DFT results

Within rev-vdW-DF2, La2O2Te (lanthanum oxytelluride) (#139) is found to have an average volume per atom of 22.1 Å3/atom. When it is measured, the volume is 22.26 Å³/atom (diffraction).

Within r²SCANh, phenacite-type dilithium molybdate is found to have an average volume per atom of 13.3 Å3/atom. As measured, it has a volume of 13.49 Å³/atom (150 K, diffraction).

Within r²SCAN, P2Se5 (P21/c) is found to have a unit-cell parameter a of 7.068 Å, a lattice parameter b of 21.153 Å, a cell parameter along the c axis of 5.972 Å and an angle β between lattice vectors a and c of 114.13 °.

Within B3LYP, benitoite-type TiBaSi3O9 is found to have a C33 of 220 GPa, a C44 of 59.2 GPa and a C66 of 63.1 GPa.

Within LAK, LiNiPO4 (Pnma) is found to have a spin contribution to the Ni magnetic moment of 1.72 μB. As measured, it has an ordered moment of 2.2 μB (olivine, for Ni).

Within revPBE, Tl-2212 (Tl2212) is found to have a speed of sound for longitudinal waves of 4.16 km/s, a transverse acoustic velocity of 2.32 km/s and a Debye temperature of 305 K. Experimentally, it has a Debye temperature of 254 K.

trirutile-type nickel tantalate (geometry optimized at the r²SCAN+U level) was studied in r²SCAN+U with independent particles and HSE06's gap, where its high-frequency dielectric constant equals 4.78.

Within B3LYP, demicheleite-(Cl) (BiSCl) (Pnma) (on the r2SCAN+rVV10 structure) (remark: it relaxed far from the starting structure) is found to have a theoretical energy band gap of 2.98 eV. In the lab, BiSCl (Pnma) shows a band gap of 1.9 eV (powder).

Within PBE0, Nb3Ir (Pm-3n) is found to have a Debye temperature of 434 K. Measurements on it find a Debye temperature of 409 K (A15).

B4C (tetraboron carbide) (#8) (crystal structure from r2SCAN with D4 dispersion) was studied in r²SCAN (remark: of the electrons alone, at long wavelengths), where its index of refraction equals 2.60 and its optical anisotropy Δn equals 0.0401. Experimentally, B4C (R-3m) has a refractive index of 3.19 (at 18500 nm).

Within vdW-DF3-opt2, B2 rhodium aluminide (#221) is found to have a unit-cell parameter a of 2.985 Å. In the lab, it shows a = 2.981 Å (B2).

GaSm4SbS9 (#41) was studied in HSEsol, where its unit-cell parameter a equals 13.542 Å, its lattice parameter b equals 13.873 Å and its cell parameter along the c axis equals 14.160 Å. When GaSm4SbS9 (Aea2) is measured, a = 13.64, b = 13.983, c = 14.166 Å (293 K, diffraction, on the paper's own axes).

Co2Si (dicobalt silicide) (#62) was studied in r²SCANh, where its spin contribution to the Co magnetic moment equals 1.47 μB.

Within vdW-DF2, H-phase Ti2CS is found to have a K0 of 154 GPa. Measurements on Ti2CS (P63/mmc) find a bulk modulus of 145 GPa (sound velocities).

Within r²SCAN+rVV10, K2Hg(CN)4 (Fd-3m) is found to have a K0 of 19 GPa.

AgGdGe (#189) was studied in vdW-DF-cx, where its speed of sound for longitudinal waves equals 4.18 km/s, its transverse acoustic velocity equals 2.39 km/s and its Debye temperature equals 288 K.